DFT results

When Th2NAsO (P3m1) (+1.5% biaxial strain in the (0001) plane) is calculated with r2SCAN, the theoretical band gap is 1.30 eV.

We ran MGGAC on CuZn2 (P4/nmm, tetragonal) (under biaxial strain of -3.6% in the (001) plane) and found that its theoretical band gap is 0.00 eV.

We ran HSE06 on CuSe (C2/m) and found that its theoretical band gap is 0.00 eV.

When Al2GaN3 (Imm2, orthorhombic) is calculated with r2SCAN, the theoretical band gap is 3.82 eV. Experiment gives Al2GaN3 (alloy, P63mc) a band gap of 4.87 eV (film, optical transmittance and reflectance).

When AsBaCs2SbSr (Pmm2, orthorhombic) is calculated with PBEsol0, the theoretical band gap is 2.05 eV.

When Be5Ti (P6/mmm, hexagonal) is calculated with rMS-RPBEl, the theoretical band gap is 0.00 eV.

We ran HSE06 on C2MgO6Rb2 (R-3m, rhombohedral) and found that its theoretical band gap is 6.20 eV.

We ran HSE06 on Mo2Ru4Si5Ta (I4/mmm, tetragonal) and found that its theoretical band gap is 0.00 eV.

We ran PBEsol on Cd5ZnSSe5 (R3) (-0.5% biaxial strain in the (0001) plane) and found that its theoretical band gap is 0.71 eV.

When Mo5TaV2 (I4/mmm, tetragonal) (constrained to the TaNb2Mo5 lattice) is calculated with HISS, the theoretical band gap is 0.00 eV.

When Pb3Sn3SeS5 (Cm) (-1.5% biaxial strain in the (100) plane) is calculated with HSE06, the theoretical band gap is 0.85 eV.

When AlCuPd2 (Fm-3m, cubic) is calculated with r2SCAN+rVV10, the theoretical band gap is 0.00 eV.

We ran HISS on Ga2InLaPd (F222, orthorhombic) and found that its theoretical band gap is 0.00 eV.

We ran HSE06 on MgGeP2 (P-4m2) (-1% uniaxial strain along [100]) and found that its theoretical band gap is 0.99 eV. Measurements on unstrained MgGeP2 (sphalerite, F-43m) find a band gap of 2.0 eV.

When GeInNi (F-43m, cubic) is calculated with HSE06, the theoretical band gap is 0.00 eV.

We ran HSE06 on orthorhombic silver aluminium oxide (+3% [001] uniaxial strain) and found that its theoretical band gap is 2.41 eV. Experiment gives unstrained AgAlO2 (orthorhombic β, Pna21) a band gap of 2.95 eV.